Cu₂InTa (space group Fm3̄m) was studied in DFT-HSE06, where its V/N equals 15.4 Å³/atom. Within DFT-HSE06, CdO₆RuSr₂ (space group C2/m) is found to have a largest on-site spin moment of 1.186 Bohr magnetons. Within DFT (LDA), LiNOZr (space group P6̄m2) is found to have a V/N of 11.7 Å³/atom. AlCl₆Cs₂Li (space group Fm3̄m) (under biaxial strain of +2.25% in the (111) plane) was studied in vdW-DF-cx, where its lowest zone-center optical phonon frequency (negative if imaginary) equals 58.48 cm^-1. Within PBEsol+D3(BJ), BCl₃ (space group P6₃/m) is found to have a computed band gap of 4.41 eV. Ca₂NbO₆Sc (space group R3̄) was studied in SevenNet-l3i5 (machine-learned potential) (remark: doubtful: the cell is unstable against strain in DFT), where its polycrystalline shear modulus in the Voigt-Reuss-Hill approximation equals 40.59 GPa, its VRH-averaged elastic modulus E equals 111.4 GPa, its second-order elastic constant C11 equals 274.7 GPa, its second-order elastic constant C12 equals 121.5 GPa, its second-order elastic constant C13 equals 81.69 GPa and its second-order elastic constant C33 equals 207.9 GPa. Within DFT-PBEsol, Nb3B2 (space group P4/mbm) is found to have a lowest zone-center optical phonon frequency (negative if imaginary) of 191.1 cm^-1. As₂PbTe₄ (space group R3̄m) was studied in optB88-vdW (remark: doubtful: the gap is so narrow that the bands may be inverted), where its conduction-band effective mass equals 0.09 m_e. Within DFT-PBEsol, GaMgNi₂ (space group P6₃/mmc) (remark: without LO-TO splitting) is found to have a highest-frequency Γ mode without LO–TO splitting of 336 cm^-1. Se₃Te₂Zn₅ (space group R3m) was studied in DFT-r2SCAN, where its conduction-band effective mass equals 0.12 m_e. Within SCAN, MoS₂Se₆W₃ (space group P3m1) is found to have a computed Eg (direct) of 0.710 eV. Al₄CoCuNi₂ (space group Pmmm) was studied in DFT-PBEsol, where its resistivity ρ at 300 K equals 10.5 uOhm cm. Ag2InAlS2Se2 (space group P1) was studied in DFT-r2SCAN, where its conduction-band effective mass equals 0.16 m_e. In₂O₃ (space group P6₃/mmc) (at 4 gigapascals) was studied in LC-ωPBE+SOC, where its V/N equals 12.8 Å³/atom. When In2O3 (R-3c) at ambient pressure is measured, the volume is 12.61 Å³/atom (diffraction). C₃Nb₄Zr₂ (space group P3̄m1) (in the unit cell of Ti₂Nb₄C₃) was studied in vdW-DF3-opt1, where its electronic density of states near the Fermi level (within about 0.2 eV) equals 0.677 states/eV per atom. Within DFT-HSE06, Ac₂O₃ (space group P3̄m1) (at 8 gigapascals) is found to have a cell length a of 4.031 Å, a c-axis length of 6.032 Å, a volumetric mass density of 9.820 g/cm^3, an average nearest-neighbour interatomic distance of 2.487 Å, a d_min(O–first shell) of 2.423 Å and a largest O–ligand distance in the first coordination shell of 2.741 Å. As measured, Ac2O3 (hexagonal La2O3 type, P-3m1) at ambient pressure has a density of 9.19 g/cm³ (X-ray diffraction). As measured, Ac2O3 (hexagonal, P-3m1) at ambient pressure has a = 4.078 Å. AlN₈Sc₆Y (space group Cmmm) was studied in DFT-r2SCAN, where its hole eff. mass (directional harmonic avg.) equals 0.366 m_e. O₄SnZr (space group Cmmm) (1/1 superlattice) was studied in DFT-r2SCAN, where its mean Zr–neighbor distance (6 nearest neighbors) equals 2.098 Å. CsKO₄Os (space group I4̄) was studied in DFT (LDA) (remark: doubtful: it includes the strain energy of another functional's geometry), where its enthalpy of formation equals -1.54 eV atom⁻¹. Within DFT-r2SCAN, AgInSn₂ (space group P4/mmm) (under +4.5% shear between [100] and [001]) (remark: without LO-TO splitting) is found to have a highest-frequency Γ mode without LO–TO splitting of 106 cm^-1. CuAl5O8 (space group F-43m) was studied in DFT (LDA) (remark: doubtful), where its hole eff. mass (directional harmonic avg.) equals 6.521 m_e. Ni₂PdRu (space group P4/mmm) (in the unit cell of MnPdNi₂) was studied in WC, where its electronic density of states near the Fermi level (within about 0.2 eV) equals 1.730 states/eV per atom, its mean carrier speed at the Fermi energy equals 2.619 10⁵ m/s and its largest on-site spin moment equals 0.000 Bohr magnetons. Within DFT-r2SCAN, CuIrW₂ (space group Fmmm) is found to have a cell length a of 5.299 Å, a cell parameter along the b axis of 5.308 Å, a c-axis length of 8.175 Å, a volumetric mass density of 18.01 g/cm^3, an average nearest-neighbour interatomic distance of 2.649 Å and a mean W–neighbor distance (12 nearest neighbors) of 2.733 Å. Within SOGGA, Ti8ZnPt3 (space group C2/m) is found to have an enthalpy of formation of -0.57 eV atom⁻¹. Pb3SnS4 (space group R-3m) was studied in evGW@r2SCAN, where its computed Eg (direct) equals 0.489 eV. Within DFT-HSE06, WV (space group Fd-3m) is found to have a computed band gap of 0.00 eV. Within DFT (LDA), scheelite-type CaMoO4 (space group I41/a) is found to have a computed band gap of 3.34 eV. Experimentally, it has a band gap of 3.87 eV (powder, optical band gap). AuCu₂In (space group P4/mmm) was studied in PET-MAD-S 1.6 (machine-learned potential), where its lowest zone-center optical phonon frequency (negative if imaginary) equals 74.78 cm^-1. Zr2SnS3Se3 (space group P3m1) was studied in rVV10 (remark: without LO-TO splitting), where its highest-frequency Γ mode without LO–TO splitting equals 322 cm^-1. GePb₅Sn₂ (space group Pm) ((001) biaxial strain, ε∥ = +4.5%, ε⊥ = 0) was studied in DFT-HSE06, where its computed band gap equals 0.00 eV. SSeZn₂ (space group I4̄2d) (under biaxial strain of +0.5% in the (110) plane) was studied in DD-RSH-CAM, where its computed band gap equals 3.30 eV. Au₄GaHg₃Mg₄ (space group P4̄3m) was studied in DFT-r2SCAN, where its lowest zone-center optical phonon frequency (negative if imaginary) equals 41.61 cm^-1.